Computed values

Q: What does DFT-LDA give for Tl3TaS4 [I-43m]?
A: The mean atomic volume is 26 Å³/atom.
In the lab, it shows a volume of 28.20 Å³/atom (diffraction).

Q: What does HISS give for K2InH5 [P4/mmm]?
A: The minimum optical phonon frequency ω_min at the Γ point (imaginary modes negative) is 70.07 cm⁻¹.